orthorhombic FeCoF<sub>4</sub> (Cmmm, no. 65) (uniaxial strain ε = -1.6% along [010]) was studied in SCAN, where its net magnetization equals 0.17 μB per atom.

Within r2SCAN meta-GGA, tetragonal Fe<sub>5</sub>PtNi<sub>4</sub> (P4/mmm, no. 123) is found to have a net magnetization of 1.77 μB per atom.

Within PBE+U, tetragonal Na<sub>2</sub>VF<sub>6</sub> (P4<sub>2</sub>/mnm, no. 136) is found to have a net magnetization of 0.11 μB per atom.

ferberite (FeWO<sub>4</sub>) (P2/c, no. 13) (uniaxial strain ε = -0.8% along [001]) was studied in GGA-PBE, where its net magnetization equals 0.67 μB per atom.

Within GGA-PBE, tetragonal Sc<sub>2</sub>Fe<sub>4</sub>Nb<sub>2</sub>Si<sub>7</sub> (I4/mmm, no. 139) is found to have a net magnetization of 0.10 μB per atom.

tetragonal La<sub>3</sub>ScMn<sub>2</sub>O<sub>8</sub> (P4mm, no. 99) was studied in PBE+U, where its net magnetization equals 0.68 μB per atom.

KCuVO3 (C2/c) was studied in r2SCAN meta-GGA, where its net magnetization equals 0.17 μB per atom.

orthorhombic Cu<sub>2</sub>CoSnSe<sub>4</sub> (Fmm2, no. 42) (external pressure of 3 GPa) was studied in HSEsol, where its net magnetization equals 0.00 μB per atom.

Heusler MnFe<sub>2</sub>Al was studied in DFT-LDA (remark: not the ground state), where its net magnetization equals 0.51 μB per atom. In experiments on it, the saturation moment per atom is 0.295 μB (spontaneous magnetisation).

Within GGA-PBEsol, tetragonal CoSbO<sub>4</sub> (I-4m2, no. 119) (under biaxial strain of +1.6% in the (100) plane, other dimensions fixed) (remark: doubtful) is found to have a net magnetization of 0.17 μB per atom.

ScCrO3 (P4mm) (at 3 GPa) was studied in GGA-PBEsol, where its net magnetization equals 0.59 μB per atom.

monoclinic MnPSe<sub>3</sub> (C2, no. 5) was studied in DFT-LDA, where its net magnetization equals 0.00 μB per atom.